Calculated properties

Within r2SCAN+rVV10, C6ON4 in P21/c is found to have a calculated bandgap of 4.7 eV. Within HSE06 hybrid DFT, BaSm2Se4 in Pnma (remark: 4f levels left out) is found to have a calculated bandgap of 2.1 eV. Within r2SCAN meta-GGA, Sc$_{2}$ZnN in No. 129 is found to have a calculated bandgap of 0.0 eV. Within HSE06 hybrid DFT, Ga$_{4}$SnSb$_{2}$Te in No. 82 is found to have a calculated bandgap of 0.7 eV. Within GGA-PBEsol, 6H-SrIrO$_{3}$ is found to have a calculated bandgap of 0.0 eV. Experimentally, SrIrO3 (Pnma) has a band gap of 0 eV (a metal, no gap). Within r2SCANh, InGa$_{16}$Al$_{15}$As$_{32}$ in No. 121 is found to have a calculated bandgap of 1.9 eV. Ge$_{2}$SiSe$_{6}$ in No. 15 (start: r²SCAN) was studied in GW (G0W0 from r2SCAN), where its calculated bandgap equals 2.4 eV. Within r2SCANh, PbBi$_{4}$Si$_{5}$O$_{18}$ in No. 6 is found to have a calculated bandgap of 3.2 eV. Within HSE06 hybrid DFT, ScNbN$_{2}$ in No. 194 is found to have a calculated bandgap of 0.4 eV. Within HSE06 hybrid DFT, ZnMn$_{2}$S$_{4}$ in No. 141 is found to have a calculated bandgap of 0.0 eV. Within DD-r2SCANH with spin-orbit coupling, stannite CZGS is found to have a calculated bandgap of 1.6 eV. As measured, Cu2ZnGeS4 (I-42m) has a band gap of 2.25 eV (stannite, 300 K, direct). Within HSE06 hybrid DFT, YBiV2O8 in I-4m2 is found to have a calculated bandgap of 4.2 eV. Measurements on Bi0.5Y0.5VO4 (alloy, I41/amd) find a band gap of 2.7 eV (diffuse reflectance onset). Within HSE06 hybrid DFT, Y$_{16}$Hf$_{15}$SiO$_{56}$ in No. 166 is found to have a calculated bandgap of 4.7 eV. Within r2SCAN+rVV10, BaCu$_{2}$SnS$_{4}$ (copper barium tin sulfide) in No. 152 is found to have a calculated bandgap of 0.8 eV. In experiments on it, the band gap is 1.96 eV (powder, 295 K, diffuse reflectance). Within r2SCAN meta-GGA, RhSn$_{2}$ in No. 225 is found to have a calculated bandgap of 0.0 eV. As measured, RhSn2 (C16, I4/mcm) has a band gap of 0 eV (a metal, no gap). Within DD-RSH-CAM with spin-orbit coupling, Bi$_{6}$MoO$_{12}$ in No. 148 is found to have a calculated bandgap of 2.9 eV. alpha-BaTi(PO$_{4}$)$_{2}$ was studied in HSE06 hybrid DFT, where its calculated bandgap equals 4.5 eV. In the lab, BaTi(PO4)2 (phase not stated) shows a band gap of 3.8 eV (298 K). SmK3Cl6 in R3 was studied in HSE06 hybrid DFT (remark: 4f levels left out), where its calculated bandgap equals 6.8 eV. Within HSE06 hybrid DFT, ErPO4 in I41/amd (remark: 4f levels left out) is found to have a calculated bandgap of 8.1 eV. Within r2SCAN meta-GGA, Ti$_{5}$Rh$_{6}$Cu in No. 71 is found to have a calculated bandgap of 0.0 eV. Within HSE06 hybrid DFT, K$_{4}$SnSe$_{4}$ in No. 62 is found to have a calculated bandgap of 2.7 eV. Within HSE06 hybrid DFT, Na$_{4}$OBr$_{2}$ in No. 139 is found to have a calculated bandgap of 3.5 eV. Li$_{2}$HfN$_{2}$ in No. 164 was studied in HSE06 hybrid DFT, where its calculated bandgap equals 2.9 eV. Within HSE06+D3, CsSmZnTe$_{3}$ in No. 63 (remark: 4f levels left out) is found to have a calculated bandgap of 1.9 eV. Within DD-RSH-CAM with spin-orbit coupling, pyrochlore lanthanum stannate is found to have a calculated bandgap of 5.5 eV. Experimentally, La2Sn2O7 (Fd-3m) has an optical gap of 3.93 eV (cubic, hydrothermal powder, 13 nm crystallites, from absorption edge, UV-vis diffuse reflectance). Cd$_{4}$MnTeSe$_{4}$ in No. 82 was studied in HSE06 hybrid DFT, where its calculated bandgap equals 1.5 eV. Ga2SbP in P-4m2 was studied in DD-r2SCANH with spin-orbit coupling, where its calculated bandgap equals 0.7 eV. Within r2SCAN meta-GGA, Pd7InSi2 in I4/mmm is found to have a calculated bandgap of 0.0 eV. Within HSE06 hybrid DFT, AlVO$_{3}$ in No. 148 is found to have a calculated bandgap of 2.4 eV. Within HSE06 hybrid DFT, Hg$_{15}$Cd$_{16}$MoO$_{16}$Se$_{16}$ in No. 1 is found to have a calculated bandgap of 0.0 eV. Ag$_{2}$Ga$_{2}$Se$_{3}$S in No. 5 was studied in r2SCANh, where its calculated bandgap equals 1.7 eV. BaTiSi$_{3}$O$_{9}$ in No. 188 was studied in DD-r2SCANH with spin-orbit coupling, where its calculated bandgap equals 6.8 eV.